DFT results

## Y-Ni-Mn-Zn compound YNiMnZn (R3m, no. 160)
hybrid DFT (HSE06) results
lowest zone-centre optic mode frequency (negative when imaginary): 93.24 1/cm

## Y-Ni-In-Al compound Y3NiIn2Al3 (P-62m, no. 189)
DFT (r2SCAN) results
resistivity ρ at 300 K: 28.1 uOhm cm

## delafossite AgAlO2 (R-3m, no. 166)
DFT (PBEsol) results
c33: 498.9 GPa
c44: 21.21 GPa
Poisson's ratio (Voigt–Reuss–Hill average): 0.331

## scandium titanium nitride (ScTiN) (P-6m2, no. 187)
DFT (PBEsol) results
DOS within ~0.2 eV of EF: 0.487 states/eV per atom
G_VRH: 84.35 GPa
Hill-averaged Young's modulus: 208.8 GPa
c11: 311.4 GPa
c12: 80.77 GPa
c13: 42.83 GPa

## Ga2NP (Pmn21, no. 31)
PET-OMAD-S (machine-learned potential) results
E_f: -0.30 eV atom⁻¹

## Zr-Mo-Ir compound ZrMoIr6 (P4/mmm, no. 123)
hybrid DFT (HSE06) results
computed E_gap: 0.00 eV

## Ba2NSbSr (P4/mmm, no. 123)
DFT (PBEsol) results
volume per atom: 30.5 Å³/atom

## Zr-Ru-Pd compound Zr4RuPd (P4/mmm, no. 123)
SevenNet-0 (machine-learned potential) results
volume per atom: 19.9 Å³/atom

## gurimite (Ba3O8V2), at 12 GPa
B1WC results
computed E_gap: 5.42 eV
expt.: Ba3O8V2 (R-3m) at ambient pressure: band gap 3.57 eV (powder, UV-vis diffuse reflectance)

## CdHg5S4Te2 (P3m1)
SevenNet-0 (machine-learned potential) results
bulk modulus B: 40 GPa

## titanium platinum lead silicide (Ti2Pt2PbSi) (R3m, no. 160)
PET-OMat-S (machine-learned potential) results
remark: without LO-TO splitting
highest-frequency Γ mode without LO–TO splitting: 323 1/cm

## lanthanum yttrium oxide (La3YO6) (Cm, no. 8)
PET-OMat-S (machine-learned potential) results
alloy formation enthalpy from the P-3m1 parent compounds La2O3 and Y2O3: 16.82 meV/atom

## BrI7O2Te2 (P1, no. 1)
rVV10 results
computed smallest direct gap: 1.417 eV

## In3Sb2Se6Y (Cm, no. 8)
DFT (PBEsol) results
bulk modulus B: 35 GPa

## Hf-Mo-Ru compound Hf2MoRu (P4/mmm, no. 123)
LAK results
DOS within ~0.2 eV of EF: 1.003 states/eV per atom
mean carrier speed at the Fermi energy: 4.500 10⁵ m/s

## AsBaFZn (P4/nmm, no. 129)
DFT (PBEsol) results
E_f: -1.92 eV atom⁻¹

## rubidium palladium copper fluoride (Rb2PdCuF6) (Fm-3m, no. 225)
r²SCAN+rVV10 results
remark: doubtful: the cells may be in different spin or electronic states, so their differences needn't come from the stated change
DOS within ~0.2 eV of EF: 0.239 states/eV per atom

## strontium thorium silver sulfide (Sr2ThAg2S5) (C2/m, no. 12)
HISS+SOC results
volume per atom: 24.4 Å³/atom

## Sc2SeSi (R-3m, no. 166)
r²SCAN+D3(BJ)-ATM results
DOS within ~0.2 eV of EF: 0.194 states/eV per atom
mean carrier speed at the Fermi energy: 5.521 10⁵ m/s

## Pt-Hg compound Pt4Hg (R-3m, no. 166)
DFT (LDA) results
E_f: -0.01 eV atom⁻¹

## half-Heusler GePtTi (F-43m, no. 216), -1% uniaxial strain parallel to [111]
DFT (r2SCAN) results
strain energy: 1.322 meV/atom
σ_uniaxial (tensile > 0): -2.294 GPa

## manganese indium germanide (Mn2InGe) (P4/mmm, no. 123)
AM05 results
DOS within ~0.2 eV of EF: 0.592 states/eV per atom
mean carrier speed at the Fermi energy: 3.083 10⁵ m/s
spin polarization near the Fermi level: -15.77 %
maximum local spin moment: 1.887 Bohr magnetons

## SrAg2GeP (I4mm)
BEEF-vdW results
remark: doubtful: it includes the strain energy of another functional's geometry
E_f: -0.38 eV atom⁻¹

## LaRh2Si2N (I4/mmm), +1.5% biaxial strain in the (100) plane
DFT (PBEsol) results
DOS within ~0.2 eV of EF: 0.398 states/eV per atom
strain energy: 5.888 meV/atom
mean in-plane stress σ∥ (positive = tensile): 3.996 GPa